Computed values

NaAu4Hg in F-43m, wavelength: 633, thickness: 10 by r²SCAN, from the optical spectrum → free-carrier plasma energy 4.35 eV
YGeI in P-3m1 by r²SCAN+rVV10, from the optical spectrum → free-carrier plasma energy 3.40 eV
palladium ditelluride in P3̄m1 by r²SCAN, from the optical spectrum → free-carrier plasma energy 5.35 eV [experimental value: plasma energy 4.5 eV (in the basal plane, 10 K, infrared reflectivity)]
VHfSb in I4/mmm, wavelength: 480, thickness: 10 by r²SCAN, from the optical spectrum → free-carrier plasma energy 2.74 eV
NbTa₂ in I4/mmm by r²SCAN, from the optical spectrum → free-carrier plasma energy 8.31 eV
AuNaSb in F4̄3m by r²SCAN, from the optical spectrum → free-carrier plasma energy 5.40 eV
BeTeCl2 in I-4m2 by r²SCAN+rVV10, from the optical spectrum → free-carrier plasma energy 5.23 eV
Pd₅Sr in P6/mmm by r²SCAN, from the optical spectrum → free-carrier plasma energy 4.65 eV
TcReTi in P3m1 by r²SCAN, from the optical spectrum → free-carrier plasma energy 4.51 eV
NiTiNa₂H₆ in P4/mmm by r²SCAN+rVV10, from the optical spectrum → free-carrier plasma energy 3.80 eV
TaAl₂CaN₄ in P3̄m1 by r²SCAN+rVV10, from the optical spectrum → free-carrier plasma energy 3.76 eV
BaIn4 in I4/mmm by r²SCAN, from the optical spectrum → free-carrier plasma energy 4.02 eV
Al₂AgCa in R3̄m, wavelength: 350, thickness: 10 by PBEsol, from the optical spectrum → free-carrier plasma energy 4.48 eV
CsCl-type HgCa, wavelength: 633, thickness: 10 by PBEsol, from the optical spectrum → free-carrier plasma energy 6.41 eV
MoTlO₃ in Pm3̄m by r²SCAN, from the optical spectrum → free-carrier plasma energy 4.88 eV
In₃SiTe₂ in P3̄m1 by r²SCAN, from the optical spectrum → free-carrier plasma energy 5.23 eV